Simulation summary

When Sr₂PtO₄ in Cmmm, #65 is calculated with DFT-r2SCAN, the maximum zone-centre phonon frequency ω_max of the modelled cell is 531.1 cm⁻¹.
When Ti2Mo2Ru in I4/mmm is calculated with DFT (LDA) (remark: doubtful: it includes the strain energy of another functional's geometry), the formation energy is -0.4 eV atom⁻¹.
We ran DFT-r2SCAN on Ga₂AsPS₆Se₂ in P1, #1 and found that its reciprocal of the direction-averaged inverse hole effective mass is 0.878 m_e, its maximum zone-centre phonon frequency ω_max of the modelled cell is 545.2 cm⁻¹ and its energy of mixing ΔE_mix (reference states: GaAsS₃Se and GaPS₃Se, both in space group P1) is 0.960 meV atom⁻¹.
When Ba2SrSnO in P4/mmm is calculated with vdW-DF-cx, the lowest zone-center optical phonon frequency (negative if imaginary) is 51.75 cm⁻¹.
When KSrTlCl₆ in P312, #149 is calculated with mTASK, the average electron effective mass is 2.40 m_e.
When KCuF₂ in I4̄2d, #122 is calculated with DFT-r2SCAN, the reciprocal of the direction-averaged inverse hole effective mass is 5.302 m_e.
We ran rev-vdW-DF2 on TiSnS₄ in P3̄m1, #164 (ε_biax = +2.25% in the (0001) plane, all other strains zero) and found that its E(ε) − E(0) is 10.15 meV atom⁻¹ and its avg. in-plane stress (+ = tension) is 3.343 GPa.
We ran DFT-HSE06 on KScSe₂ in R3m, #160 and found that its calculated E_gap is 2.4 eV.
When LiScNiSi in F4̄3m, #216 (biaxially strained by +1.2% in the (001) plane) is calculated with DFT-PBEsol (remark: without LO-TO splitting), the highest optical phonon frequency at Γ is 458 cm⁻¹.
We ran DFT-HSE06 on BaIrSnO₆ in P312, #149 (in the BaIrGeO₆ lattice) and found that its net magnetic moment μ is 0.3 μ_B/atom.
We ran AM05 on NiSn2 in Pnnm and found that its DOS within ~0.2 eV of E_F is 0.422 states/eV per atom.
When SrCaNi₂Ag₂Si₄ in C222, #21 is calculated with DFT-r2SCAN, the average volume per atom is 18 Å3/atom.
We ran DFT-r2SCAN on RbICl2 in P63/mmc and found that its low-frequency dielectric constant is 5.
When Sc₃GaAl₂N₆ in P3m1, #156 (in the In₃GaAl₂N₆ lattice) is calculated with DFT-HSE06, the lowest zone-center optical phonon frequency (negative if imaginary) is 72.69 cm⁻¹.
We ran DFT-r2SCAN on MoRu4Co in R3 and found that its DOS within ~0.2 eV of E_F is 1.173 states/eV per atom.
We ran PET-OMAD-S (machine-learned potential) on RuIr3 in Pmmm and found that its B_0 is 372 GPa. Measurements on Ir0.75Ru0.25 (alloy, Fm-3m) find a bulk modulus of 332 GPa (X-ray diffraction in a diamond anvil cell).
We ran LAK on Cs₂KIrBr₆ in Fm3̄m, #225 and found that its reciprocal of the direction-averaged inverse hole effective mass is 2.816 m_e.
We ran DFT-r2SCAN on Ti3Ag in Pm-3n and found that its average volume per atom is 17 Å3/atom. As measured, Ti3Ag (P4/mmm) has a volume of 17.31 Å³/atom (diffraction).
When MoNi₃ in P6₃/mmc, #194 is calculated with DFT-PBEsol, the DOS within ~0.2 eV of E_F is 1.027 states/eV per atom, the shear modulus (VRH average) is 102.3 GPa, the VRH Young's modulus is 270.7 GPa, the single-crystal elastic constant C11 is 413.5 GPa, the single-crystal elastic constant C12 is 211.2 GPa and the single-crystal elastic constant C13 is 148.0 GPa.
When Ti2ZrMo2 in R-3m is calculated with MACE-MPA-0 (machine-learned potential), the B_0 is 146 GPa.
When InB₃N₄ in P4̄3m, #215 (biaxially strained by +1% in the (111) plane) is calculated with DFT-HSE06, the calculated E_gap is 4.6 eV.
We ran vdW-DF-C09 on K2S in Fm-3m and found that its average volume per atom is 33 Å3/atom. Experiment gives it a volume of 33.65 Å³/atom (diffraction).
We ran DFT (LDA) on Rh₂In₃ in P3̄m1, #164 (under uniaxial strain of -2.4% in the [0001] direction) and found that its average volume per atom is 18 Å3/atom.
When Ba2CaSeO6 in Fm-3m (on the lattice of Ba2SrSeO6) is calculated with DD-RSH-CAM, the calculated E_gap is 5.5 eV.
We ran BEEF-vdW on ordered Sn₀.₅Ge₂.₅N₄ in F4̄3m, #216 and found that its shear modulus (VRH average) is 128.5 GPa, its VRH Young's modulus is 314.6 GPa, its single-crystal elastic constant C11 is 290.2 GPa, its single-crystal elastic constant C12 is 139.5 GPa and its single-crystal elastic constant C44 is 183.8 GPa.
When AgHg2BSe4 in I-4 is calculated with mBJ, the calculated E_gap is 0.6 eV.
When IrRuGe₄ in P4/mmm, #123 is calculated with MACE-MPA-0 (machine-learned potential), the average volume per atom is 17 Å3/atom.
When ZrHf2Ru3 in P4/mmm is calculated with DFT-PBEsol, the electrical resistivity at 300 K is 6 uOhm cm.
We ran DFT-HSE06 on Hf₆NbCr₂In₃ in Cmmm, #65 and found that its formation energy is 0.0 eV atom⁻¹.
When NiVP2 in P63/mmc is calculated with HISS, the DOS within ~0.2 eV of E_F is 0.277 states/eV per atom.
We ran DFT-r2SCAN on MoZr₂N in Immm, #71 and found that its average volume per atom is 17 Å3/atom.
When Bi2STeCl2 in P3m1 (-1% uniaxial strain along [0001]) is calculated with HSE06+D3, the unit-cell parameter a is 4.140 Å, the c-axis lattice parameter is 12.51 Å, the D_calc is 5.798 g cm⁻³, the average nearest-neighbor distance is 2.871 Å, the shortest S–X distance (X in the first shell) is 2.728 Å and the distance from sulfur to the furthest atom in its first coordination sphere is 2.728 Å.